Simulation summary

Measurements on Ta3Sn (Pm-3n) find a volume of 18.36 Å³/atom (diffraction). DFT-PBEsol gives A15 Ta3Sn a mean atomic volume of 18.2 A^3/atom.
HSEsol gives rhombohedral Ba2BiTaO6 a mean atomic volume of 15.3 A^3/atom.